DFT results

Crystal & Symmetry & Theory & Remark & Result & experimental value \\
\hline
α-Sn & Fd-3m & GGA-PBE & - & Poisson's ratio (Hill) 0.261; longitudinal wave velocity of the polycrystalline aggregate 3.419 km s⁻¹; transverse sound velocity v_t of the polycrystalline aggregate 1.944 km s⁻¹; elastic Debye temperature θ_D 193.3 K & Debye temperature 210 K (gray); Sn (I41/amd): longitudinal speed of sound 3.32 km/s (298 K), transverse speed of sound 1.67 km/s (298 K); Sn (beta (white tin), I41/amd): Poisson's ratio 0.33 \\
zinc-blende GaP & F-43m & GGA-PBE & - & Poisson's ratio (Hill) 0.226; longitudinal wave velocity of the polycrystalline aggregate 6.056 km s⁻¹; transverse sound velocity v_t of the polycrystalline aggregate 3.601 km s⁻¹; elastic Debye temperature θ_D 431.4 K & Poisson's ratio 0.31 (single crystal), longitudinal speed of sound 6.32 km/s (298 K), transverse speed of sound 3.75 km/s, Debye temperature 446 K (300 K) \\
Y3InP4 & Pm-3m & SevenNet-0 (machine-learned potential) & - & Poisson's ratio (Hill) 0.295; longitudinal wave velocity of the polycrystalline aggregate 5.616 km s⁻¹; transverse sound velocity v_t of the polycrystalline aggregate 3.027 km s⁻¹; elastic Debye temperature θ_D 354.4 K & - \\
B2 RuAl & Pm-3m & GGA-PBE & - & Poisson's ratio (Hill) 0.278; longitudinal wave velocity of the polycrystalline aggregate 6.637 km s⁻¹; transverse sound velocity v_t of the polycrystalline aggregate 3.679 km s⁻¹; elastic Debye temperature θ_D 511.8 K & Poisson's ratio 0.28 (polycrystal, experimental column of Table 8) \\
AlGaP2 & P-4m2 & GGA-PBEsol & doubtful & Poisson's ratio (Hill) 0.260; longitudinal wave velocity of the polycrystalline aggregate 6.828 km s⁻¹ & - \\
CsRbPdBr6 & F-43m & PET-OMAD-S+D3(BJ) (machine-learned potential) & - & Poisson's ratio (Hill) 0.278; longitudinal wave velocity of the polycrystalline aggregate 2.541 km s⁻¹; transverse sound velocity v_t of the polycrystalline aggregate 1.409 km s⁻¹; elastic Debye temperature θ_D 152.3 K & - \\
zinc-blende GaSb & F-43m & GGA-PBE & doubtful & Poisson's ratio (Hill) 0.237 & Poisson's ratio 0.3 (sphalerite) \\
Li & Im-3m & r2SCAN meta-GGA & - & Poisson's ratio (Hill) 0.353 & Poisson's ratio 0.3734 (cubic, 298 K) \\
Ta & Im-3m & r2SCAN meta-GGA & - & Poisson's ratio (Hill) 0.351; longitudinal wave velocity of the polycrystalline aggregate 4.200 km s⁻¹; transverse sound velocity v_t of the polycrystalline aggregate 2.015 km s⁻¹; elastic Debye temperature θ_D 256.8 K & Poisson's ratio 0.342 (fiber), longitudinal speed of sound 4159 m/s (293 K), transverse speed of sound 2036 m/s, or 2.036 km/s (293 K), Debye temperature 245 K (bcc, calorimetric, approximate) \\
diamond-cubic Ge & Fd-3m & GGA-PBE & - & Poisson's ratio (Hill) 0.200; longitudinal wave velocity of the polycrystalline aggregate 4.864 km s⁻¹; transverse sound velocity v_t of the polycrystalline aggregate 2.978 km s⁻¹; elastic Debye temperature θ_D 339.0 K & Poisson's ratio 0.278 (diamond cubic, 125 to 375 K), longitudinal speed of sound 5400 m/s, transverse speed of sound 3.26 km/s, Debye temperature 374 K (diamond, 300 K) \\
B1 HfN & - & r2SCAN meta-GGA & - & Poisson's ratio (Hill) 0.253; longitudinal wave velocity of the polycrystalline aggregate 6.062 km s⁻¹; transverse sound velocity v_t of the polycrystalline aggregate 3.484 km s⁻¹; elastic Debye temperature θ_D 509.2 K & Poisson's ratio 0.25 (cubic), Debye temperature 421 K (B1, calorimetric, computed per mole of metal atoms only, low-temperature specific heat) \\
Pa3Sb4 & I-43d & GGA-PBEsol & - & Poisson's ratio (Hill) 0.288 & - \\
Ag & Fm-3m & GGA-PBE & - & Poisson's ratio (Hill) 0.359; longitudinal wave velocity of the polycrystalline aggregate 3.542 km s⁻¹; transverse sound velocity v_t of the polycrystalline aggregate 1.659 km s⁻¹; elastic Debye temperature θ_D 211.7 K & Poisson's ratio 0.366 (300 K), longitudinal speed of sound 3650 m/s (298 K), transverse speed of sound 1.66 km/s (polycrystal), Debye temperature 227 K (from the heat capacity) \\
rock-salt ZrC & Fm-3m & GGA-PBEsol & - & Poisson's ratio (Hill) 0.210; longitudinal wave velocity of the polycrystalline aggregate 8.309 km s⁻¹; transverse sound velocity v_t of the polycrystalline aggregate 5.035 km s⁻¹; elastic Debye temperature θ_D 709.7 K & Poisson's ratio 0.19 (298 K), longitudinal speed of sound 8.24 km/s (298 K), Debye temperature 587 K (diffraction) \\
NaLi3TiSe4 & P-43m & MACE-MPA-0 (machine-learned potential) & - & Poisson's ratio (Hill) 0.359; longitudinal wave velocity of the polycrystalline aggregate 3.431 km s⁻¹; transverse sound velocity v_t of the polycrystalline aggregate 1.607 km s⁻¹; elastic Debye temperature θ_D 180.7 K & - \\
Pd & Fm-3m & DFT-LDA & - & Poisson's ratio (Hill) 0.392; longitudinal wave velocity of the polycrystalline aggregate 4.943 km s⁻¹; transverse sound velocity v_t of the polycrystalline aggregate 2.084 km s⁻¹; elastic Debye temperature θ_D 290.5 K & Poisson's ratio 0.39 (fcc, 298 K, annealed), longitudinal speed of sound 4540 m/s (fcc, 293 K), transverse speed of sound 1932 m/s (polycrystal, 293 K), Debye temperature 275 K (fcc, calorimetric, approximate) \\
normal spinel MgIn2O4 & - & AM05 & - & Poisson's ratio (Hill) 0.311; longitudinal wave velocity of the polycrystalline aggregate 5.994 km s⁻¹; transverse sound velocity v_t of the polycrystalline aggregate 3.140 km s⁻¹; elastic Debye temperature θ_D 442.9 K & - \\
FeCo3 & Fm-3m & GGA-PBE & - & Poisson's ratio (Hill) 0.341 & - \\
Nb3Bi & Pm-3n & GGA-PBE & - & Poisson's ratio (Hill) 0.318; longitudinal wave velocity of the polycrystalline aggregate 4.849 km s⁻¹; transverse sound velocity v_t of the polycrystalline aggregate 2.506 km s⁻¹; elastic Debye temperature θ_D 311.0 K & - \\
Na2SbNbO6 & Fm-3m & GGA-PBE & - & Poisson's ratio (Hill) 0.248; longitudinal wave velocity of the polycrystalline aggregate 8.088 km s⁻¹; transverse sound velocity v_t of the polycrystalline aggregate 4.681 km s⁻¹; elastic Debye temperature θ_D 667.6 K & - \\
rock-salt LiBr & Fm-3m & DFT-LDA & - & Poisson's ratio (Hill) 0.232; longitudinal wave velocity of the polycrystalline aggregate 4.040 km s⁻¹; transverse sound velocity v_t of the polycrystalline aggregate 2.385 km s⁻¹; elastic Debye temperature θ_D 295.7 K & Poisson's ratio 0.259 (rock salt, 300 K, Hill average of single-crystal elastic constants, ultrasonic pulse), longitudinal speed of sound 3.613 km/s (rock salt, 300 K, Hill average of single-crystal elastic constants, ultrasonic pulse), transverse speed of sound 2.07 km/s (at 298 K), Debye temperature 244 K (300 K, from elastic constants, elastic origin inferred) \\
Ag4SO & P-43m & GGA-PBE & - & Poisson's ratio (Hill) 0.488; longitudinal wave velocity of the polycrystalline aggregate 3.107 km s⁻¹; transverse sound velocity v_t of the polycrystalline aggregate 0.477 km s⁻¹; elastic Debye temperature θ_D 57.82 K & - \\